First-principles data

Ca$_{3}$Mg$_{3}$Zn$_{2}$ (#189)
functional: PET-OMAD-S (machine-learned potential)
formation energy: -0.12 eV/atom

Ag$_{2}$In$_{2}$SeS$_{3}$ (#5), ε$_{biax}$ = +1% in the (001) plane
functional: HSE06 hybrid DFT
calculated smallest direct gap: 1.365 eV
energy relative to the unstrained cell: 1.016 meV/atom
mean in-plane stress, positive in tension: 0.631 GPa

SrVF$_{6}$ (#166), ε$_{biax}$ = +1% in the (11$\bar{2}$0) plane
functional: HSE06 hybrid DFT
largest spin moment on one atom: 0.828 μB
energy relative to the unstrained cell: -1.386 meV/atom
mean in-plane stress, positive in tension: -0.177 GPa

K$_{2}$LiIrCl$_{6}$ (#87)
functional: optB88-vdW
hole mass (harmonic mean over directions): 3.364 m_e

gallium niobate (GaNbO$_{4}$) (#216)
functional: HSE06 hybrid DFT
formation energy: -2.45 eV/atom

Au$_{6}$Cu (#123)
functional: SevenNet-l3i5 (machine-learned potential)
remark: without LO-TO splitting
highest zone-center phonon: 142 cm-1

ordered In₀.₂Ga₀.₂Al₀.₆P (Imm2)
functional: MACE-MPA-0+D3(BJ) (machine-learned potential)
volume: 21.3 Å³/atom

Nb$_{11}$Fe (#71)
functional: HSE06 hybrid DFT
calculated band gap: 0.00 eV

Hf$_{2}$SiC (#194)
functional: DFT (PBEsol)
lowest optical phonon at the zone centre (negative if imaginary): 65.01 cm⁻¹

SrTe (P63/mmc), +1.2% uniaxial strain along [11-20]
functional: rMGGAC
calculated band gap: 2.62 eV
expt.: unstrained SrTe (Fm-3m): smallest direct gap 3.6 eV (optical spectroscopy)

CsAgSnCl$_{6}$ (#149)
functional: rSCAN
volume: 34.4 Å³/atom

Rb$_{2}$TaSCl$_{5}$ (#107)
functional: rev-vdW-DF2
calculated smallest direct gap: 2.120 eV